Simulation summary

r2SCAN gives mercuric sulfide (P6₃mc) (remark: without LO-TO splitting) a highest zone-center phonon of 283 cm⁻¹. Measurements on HgS (P3121) find a highest zone-centre phonon of 342 cm⁻¹ (Raman and infrared spectroscopy).
PET-MAD-S 1.6 (machine-learned potential) gives NbRh₇ (Fm-3m) (remark: without LO-TO splitting) a highest zone-center phonon of 240 cm⁻¹.